Computed values

* Ba₂HfZrAs₄ (P4mm, No. 99): MACE-MPA-0 (machine-learned potential) cell volume per atom 31 Å³ per atom
* 4H-ZnS: LDA cell volume per atom 19 Å³ per atom [experiment: volume = 19.81 Å³/atom (4-layer polytype, diffraction)]
* ZrGe₂SiO₈ (Pmmm, No. 47): SevenNet-l3i5 (machine-learned potential) cell volume per atom 10 Å³ per atom
* Sr₂HfTiO₆ (Fm3̄m, No. 225): r²SCAN cell volume per atom 13 Å³ per atom
* W6PtAl (Pm-3): GGA-PBEsol cell volume per atom 15 Å³ per atom
* WMo₆ (Fmmm, No. 69), (010)-plane biaxial strain: -1%: EAM (force field) cell volume per atom 16 Å³ per atom
* YSc₃InN₅ (R3m, No. 160): r²SCAN cell volume per atom 12 Å³ per atom
* W₅Ir (Cmmm, No. 65), under 7.5 GPa: RPBE cell volume per atom 16 Å³ per atom
* wurtzite SiC, (101̄0)-plane biaxial strain: +0.75%: CHGNet 0.3.0 (machine-learned potential) cell volume per atom 11 Å³ per atom [experiment: unstrained SiC (P63mc): volume = 10.34 Å³/atom (diffraction)]
* InGa2Sb3 (I-4m2): GGA-PBEsol cell volume per atom 31 Å³ per atom
* HfW (P4/mmm, No. 123): MACE-MPA-0 (machine-learned potential) cell volume per atom 19 Å³ per atom
* ordered LiBr₀.₅Cl₀.₅ (Fd3̄m, No. 227): r²SCAN cell volume per atom 18 Å³ per atom